Simulation summary

Al2InN3 in P-3m1, No. 164 | HSE06 hybrid DFT | computed minimum direct energy gap 4.236 eV
TlSiS3 in P-31m, No. 162 | HSE06+D3 | computed minimum direct energy gap 1.816 eV
Ag2GeTeO6 in R3, on the lattice of Ag2SiTeO6 | RS-DDH+SOC | computed minimum direct energy gap 2.942 eV
Al5As4Sb in R3m, No. 160 | r2SCAN meta-GGA | computed minimum direct energy gap 1.299 eV
Al2InP2As in I-4m2, No. 119, on the lattice of GaAl2P2As | B1WC | computed minimum direct energy gap 2.503 eV
GaB2N2P in I-4m2, No. 119, -1.2% biaxial strain in the (001) plane | PBEsol+D3 | computed minimum direct energy gap 0.705 eV
BeS in P-3m1, No. 164 | LDA (VWN) | computed minimum direct energy gap 4.534 eV
AlAuIn2Sb2P2 in P1, No. 1 | LC-ωPBE | computed minimum direct energy gap 5.307 eV
Mg5SSe4 in Immm, No. 71 | HSE06 hybrid DFT | computed minimum direct energy gap 2.696 eV
In3AlSb4 in Pm, on the lattice of Ga3AlSb4 | DFT (PBEsol) | computed minimum direct energy gap 0.592 eV
B3 ZnO | PBEsol0 | computed minimum direct energy gap 3.069 eV; vs expt.: band gap = 3.27 eV (zinc blende)
Ag3AlGa2O6 in C2/m | HSE06 hybrid DFT | computed minimum direct energy gap 2.498 eV
CsCl-type CsI | r2SCANh | computed minimum direct energy gap 5.117 eV; vs expt.: band gap = 6.2 eV
Zn4MgSe5 in I-4m2, No. 119 | LDA+U | computed minimum direct energy gap 1.596 eV
SnPdLuLi in F-43m, No. 216 | HSE06 hybrid DFT | computed minimum direct energy gap 1.073 eV
In6PSb5 in C222, No. 21, at 1.5 GPa | r2SCAN meta-GGA | computed minimum direct energy gap 0.243 eV
Al2GeS in I-42d | DD-PBE0 | computed minimum direct energy gap 2.097 eV
Ba2SrO3 in Immm | r2SCAN meta-GGA | computed minimum direct energy gap 2.576 eV
AlGaN2 in Cm, No. 8 | HSE06 hybrid DFT | computed minimum direct energy gap 4.290 eV
Si2C3 in I-4m2, No. 119, at 10 GPa | HSE06 hybrid DFT | computed minimum direct energy gap 2.543 eV
LaAlTe2 in Pm, -1.2% uniaxial strain along [001] | GW (G₀W₀@r2SCAN) | computed minimum direct energy gap 0.850 eV
Ga2InP3 in P63mc, No. 186 | r2SCAN0 | computed minimum direct energy gap 2.605 eV
In4SrBaS4Se4 in C222, No. 21, at 4 GPa | HSE06 hybrid DFT | computed minimum direct energy gap 3.121 eV
Ca2LaTaO6 in C2/m, +2.25% shear strain between [100] and [010] | DD-r2SCANH+SOC | computed minimum direct energy gap 6.155 eV